Computed values

AlLaSrO4 [I4mm] by r2SCAN meta-GGA -> volume 13 Å³ per atom
C14 HfMn2 [P63/mmc] by DFT (PBE) -> volume 14 Å³ per atom [experiment: volume 14.79 Å³/atom (diffraction)]